DFT results

| Crystal | Space group | Theory | Result | experiment |
|---|---|---|---|---|
| tetragonal Ga4Pd3RhY2 | P-4m2, #115 | r2SCAN | electrons per atom (filled shells, Y 4d) 1.8; band centre from the Fermi level (filled shells, Y 4d) -2.50 eV; electrons per atom (filled shells, Rh 4d) 8.4; band centre from the Fermi level (filled shells, Rh 4d) -2.54 eV; electrons per atom (filled shells, Pd 4d) 9.2; band centre from the Fermi level (filled shells, Pd 4d) -3.73 eV | - |
| Sr2Pd4Zn3Al | P-4m2 | r2SCAN | absorption of a small sphere in water (400 to 700 nm) 30 μm²/μm³; absorption of a small sphere in water (700 to 1350 nm) 4.5 μm²/μm³ | - |
| cubic Mo2VNb | Fm-3m, #225 | r2SCAN | nearest neighbours (Nb–Mo) 2.72 Å; nearest neighbours (V–Mo) 2.72 Å | - |
| trigonal Ti3CPN | P-3m1, #164 | r2SCAN | reflectance (450 nm) 48 %; reflectance (550 nm) 52 %; reflectance (633 nm) 57 %; reflectance (650 nm) 58 % | - |
| orthorhombic AlSrNaF6 | Pna21, #33 | r2SCAN | volume 13 Å³ per atom | volume = 12.72 Å³/atom (diffraction) |
| cubic Ga12PdHo4 | Im-3m, #229 | r2SCAN | absorption of a small sphere in water (400 to 700 nm) 11 μm²/μm³; absorption of a small sphere in water (700 to 1350 nm) 3.5 μm²/μm³ | - |
| TaV2Se6 | C2/m | r2SCAN+rVV10 | site moments (Ta) 0.10 μB | - |
| tetragonal In5Pd4Rh | P4/mmm, #123 | r2SCAN | interband ε2 (0.5 eV) 59; interband ε2 (0.75 eV) 23; interband ε2 (1 eV) 12; interband ε2 (1.25 eV) 5.7; interband ε2 (1.5 eV) 4.6; interband ε2 (2 eV) 5.9 | - |
| Ce2PI2 | P-3m1 | r2SCAN+rVV10 | site moments (Ce) 1.02 μB | - |
| triclinic C16H12Cl3NO4 | P1, #1 | r2SCAN+rVV10 | electrons per atom (filled shells, C 2p) 2.7; band centre from the valence band top (filled shells, C 2p) -4.81 eV; electrons per atom (filled shells, H 1s) 0.7; band centre from the valence band top (filled shells, H 1s) -5.60 eV; electrons per atom (filled shells, O 2p) 4.4; band centre from the valence band top (filled shells, O 2p) -3.70 eV | - |
| CsKAgBr3 | P21/m | HSE06 | calculated least direct gap 3.88 eV; calculated band gap with spin-orbit coupling 3.79 eV | - |
| monoclinic Cr2TlCl6 | P21/m, #11 | r2SCAN+U+rVV10 | band centre from the Fermi level (filled shells, Cl 3p) -4.31 eV | - |
| tetragonal Pd2Ca5Si | I4/mcm, #140 | r2SCAN | shear modulus 20.6 GPa; Young's modulus 53.1 GPa; Poisson ratio 0.29; density 3.48 g/cm³; hydrostatic bulk modulus 41.9 GPa; universal anisotropy index 0.31 | - |
| rhombohedral SmCeN2 | R-3m, #166 | r2SCAN | interband ε2 (3 eV) 5.2; interband ε2 (5 eV) 3.5 | - |
| orthorhombic Sn3Pd2RhScLa2 | Amm2, #38 | r2SCAN | formation energy -0.9 eV per atom | - |
| triclinic Ti12Bi13La3O48 | P1, #1 | r2SCAN shifted to the HSE06 gap | refractive index at long wavelengths 2.34; electronic permittivity 5.47; refractive index at 589 nm 2.42; birefringence at long wavelengths 0.038; birefringence at 589 nm 0.046; Abbe number 24 | Bi3.25La0.75Ti3O12 (alloy): refractive index = 2.39 (film, at 800 nm) |